Simulation summary

## PdRb$_{2}$Se$_{2}$ in Immm
HSE06 results
bulk modulus B$_{0}$: 28 GPa

## H6AlO4Br in C2/c, Cl substituting for Br, 1 in 4
BEEF-vdW results
remark: doubtful: it includes the strain energy of another functional's geometry
substitution energy: -0.30 eV

## Co$_{5}$Si in P4/mmm, (101) facet, thickness t = 9.9 Å
LDA results
net magnetic moment μ: 1.04 μB per atom

## Ba$_{2}$GaPd$_{4}$Zn$_{3}$ in P$\bar{4}$m2, neutral Zn-on-Pd antisite (Zn$_{\mathrm{Pd}}$) (site 3 of 3), cell size N$_{atoms}$ = 30
PBEsol results
density of states N(E) averaged over approximately E$_{F}$ ± 0.4 eV: 0.457 states/eV per atom

## Mo$_{3}$Nb$_{2}$S$_{7}$Se$_{3}$ in Cm, neutral S-on-Mo antisite (S$_{\mathrm{Mo}}$) (next to 4 S and 2 Se), relative to the pure elements, supercell of 45 atoms
HSE06+D3(BJ) results
remark: doubtful: it includes the strain energy of another functional's geometry
defect formation enthalpy ΔH$_{f}$: 5.47 eV

## AgBiIn in Immm, (001) facet, thickness t = 11.7 Å
LDA results
surface energy: 0.94 J/m2

## SrCa3Si2 in Pmc21
HSE06 results
enthalpy of formation: -0.47 eV atom⁻¹

## RhRu$_{5}$ in R32, (10$\bar{1}$0) facet, thickness t = 6.7 Å
PBEsol results
surface energy: 3.69 J/m2

## HgMgTe$_{2}$ in P3m1, Ag substitutional on Mg (Ag$_{\mathrm{Mg}}$), 1-in-9 replacement
HSE06 results
remark: doubtful: it includes the strain energy of another functional's geometry
substitution energy: 2.53 eV

## CdF$_{2}$ (cadmium(II) fluoride) in P4$_{2}$/mnm, (110) facet, thickness t = 18.1 Å
BEEF-vdW results
electron affinity χ: 5.63 eV
experimental value: CdF2 (fluorite, Fm-3m): electron affinity = 4 eV (single crystal, photoemission yield)

## HfN$_{2}$Sc in P4/mmm, (110) facet, thickness t = 6.7 Å
PBEsol results
surface energy: 1.60 J/m2

## Nb$_{6}$RhW in I4/mmm, (100) facet, thickness t = 9.1 Å
PBEsol results
surface energy: 2.57 J/m2

## IORb$_{3}$ in P6$_{3}$/mmc
LDA results
calculated width of the largest electronic gap close to E$_{F}$: 0.782 eV
calculated E$_{gap}$ (HOMO-LUMO): 0.782 eV

## GeAs2Te4 in R-3m, Ti substituting for Ge, 1 in 4
rVV10 results
remark: doubtful: the moment doesn't fit the electron count, so bands are partly filled on this k-mesh
total magnetization of the cell: 1 μB
highest spin moment of any atom: 0.821 μB

## CoIr$_{2}$W in Amm2, neutral missing W atom (V$_{\mathrm{W}}$) (site 2 of 2), cell size N$_{atoms}$ = 32
PBEsol results
average outward displacement of the defect's nearest neighbors: -0.006 Å
largest atomic shift in the host crystal: 0.041 Å

## InSnSb in P3m1, (11-20) surface, 6.4 Å film
SevenNet-l3i5 (machine-learned potential) results
surface energy: 0.28 J/m2

## PtRh$_{3}$Y$_{4}$ in P4/mmm, Al substitutional on Pt (Al$_{\mathrm{Pt}}$), 1-in-4 replacement
r2SCAN results
density of states N(E) averaged over approximately E$_{F}$ ± 0.4 eV: 0.497 states/eV per atom

## BeH2O2 in P212121, Au substituting for Be, 1 in 8
MGGAC results
total magnetization of the cell: 1.001 μB
highest spin moment of any atom: 0.549 μB

## wurtzite CdTe in P63mc, Se substituting for Cd, 1 in 18
HSE06 results
calculated width of the largest electronic gap close to E$_{F}$: 1.682 eV
calculated E$_{gap}$ (HOMO-LUMO): 1.682 eV
experimental value: CdTe (P63mc): band gap = 1.47 eV (film, UV-Vis absorption)

## InTe, neutral Te vacancy in a sheet, 36-atom cell, In-rich
SCAN results
remark: doubtful: it includes the strain energy of another functional's geometry
defect formation enthalpy ΔH$_{f}$: 1.56 eV

## As$_{2}$Ga$_{4}$NSb in I$\bar{4}$2m, C substitutional on N (C$_{\mathrm{N}}$), 1-in-4 replacement
HSE06 results
remark: doubtful: it includes the strain energy of another functional's geometry
substitution energy: 2.18 eV

## Hf$_{6}$Zn$_{7}$ in R$\bar{3}$m, (10$\bar{1}$1) facet, thickness t = 8.8 Å
r2SCAN results
density of states N(E) averaged over approximately E$_{F}$ ± 0.2 eV: 0.939 states/eV per atom

## CsCuSe in Cmcm
PBEsol results
volume: 35.3 Å3/atom

## Ag$_{6}$Au$_{7}$ in R$\bar{3}$m, (10$\bar{1}$1) facet, thickness t = 9.3 Å
PBEsol results
WF: 4.70 eV